We ran rev-vdW-DF2 on hexagonal ReSTe (space group P-6m2) and found that its calculated VBM–CBM gap is 0.00 eV.
We ran MS2 on MnP-type NiSi (uniaxial strain ε = +1% along [010]) and found that its calculated VBM–CBM gap is 0.00 eV. In the lab, unstrained NiSi (Pnma) shows a band gap of 0 eV (metallic, no gap).
When Sn2CGe (space group P63mc) (-1% biaxial strain in the (0001) plane) is calculated with LDA, the calculated VBM–CBM gap is 0.00 eV.
We ran LAK on cubic MgO6Pb2Te (space group Fm-3m) and found that its calculated VBM–CBM gap is 3.45 eV.
We ran rVV10 on orthorhombic GeS2 (space group Ibam) and found that its calculated VBM–CBM gap is 1.45 eV. Measurements on GeS2 (phase not stated) find a band gap of 3.4 eV.
We ran r²SCAN on tetragonal AgBaIn2Ir (space group I4mm) (uniaxial strain ε = -0.5% along [110]) and found that its calculated VBM–CBM gap is 0.00 eV.
When 1T-HfS2 is calculated with GW (G₀W₀@PBE), the calculated VBM–CBM gap is 1.73 eV. Experiment gives HfS2 (P-3m1) a band gap of 2.06 eV (an indirect gap, at 20 K, by optical transmittance and thermoreflectance, on a single crystal).
We ran r²SCAN on trigonal Al2LuO6Sc (space group P-3m1) and found that its calculated VBM–CBM gap is 4.74 eV.
When orthorhombic AuSbSn8 (space group C222) (P = 4 GPa) is calculated with GGA-PBE, the calculated VBM–CBM gap is 0.00 eV.
We ran GGA-PBEsol on a free-standing 2D crystal of IrTaTe4 and found that its calculated VBM–CBM gap is 0.00 eV.
We ran MS2 on monoclinic As2BaPd2 (space group C2/m) and found that its calculated VBM–CBM gap is 0.00 eV. As measured, As2BaPd2 (P4/mmm) has a band gap of 0 eV (a metal, no gap).
When tetragonal Bi2O2Se (space group I4/mmm) is calculated with HSE06@PBE, the calculated VBM–CBM gap is 1.20 eV.
When cubic AlBiCa2O6 (space group Fm-3m) (P = 6 GPa) is calculated with revPBE, the calculated VBM–CBM gap is 1.24 eV.
When rhombohedral LaO6Ru2Ti (space group R3) is calculated with GGA-PBE, the calculated VBM–CBM gap is 0.00 eV.
When trigonal Ir2Pb2Tl (space group P-3m1) (+2.4% axial strain along [0001] at fixed cross-section) is calculated with GGA-PBE, the calculated VBM–CBM gap is 0.00 eV.
When orthorhombic ordered Ge0.5Si0.5O2 (space group Cmmm) (+2% axial strain along [100] at fixed cross-section) is calculated with LDA, the calculated VBM–CBM gap is 3.20 eV.